First-principles data

* hexagonal AgBa2LiAs2 (P-6m2): DFT (PBEsol) atomic volume 26 Å3/atom
* trigonal Sb3AlN3P (P3m1): MACE-MPA-0 (machine-learned potential) atomic volume 22 Å3/atom
* CaBiS2Cl (C2/m): hybrid DFT (HSE06) atomic volume 27 Å3/atom
* SrAuP (P-6m2): hybrid DFT (HSE06) atomic volume 23 Å3/atom
* monoclinic Hg4SnSe2Te3 (Cm): PET-MAD-S 1.6 (machine-learned potential) atomic volume 31 Å3/atom
* monoclinic CdZn2Ge3As6 (C2): DFT (PBEsol) atomic volume 23 Å3/atom
* tetragonal ordered Ca0.25Sr0.75S (P4/mmm): r2SCAN+D3(BJ)-ATM atomic volume 26 Å3/atom
* tetragonal InRuSc2 (P4/mmm), under 1 GPa pressure: revTPSS atomic volume 19 Å3/atom [experiment: InRuSc2 (P4/mmm) at ambient pressure: volume = 19.23 Å³/atom (293 K, diffraction)]
* RbK2OCl (P4/mbm): DFT (PBEsol) atomic volume 27 Å3/atom
* CaC2-type BaO2: DFT-LDA atomic volume 15 Å3/atom [experiment: volume = 16.52 Å³/atom (diffraction)]
* trigonal B3P2Sb (P3m1), (0001) plane strained biaxially by -1.5%: AM05 atomic volume 13 Å3/atom
* monoclinic Sn4PbTe5 (C2/m): DFT (r2SCAN) atomic volume 33 Å3/atom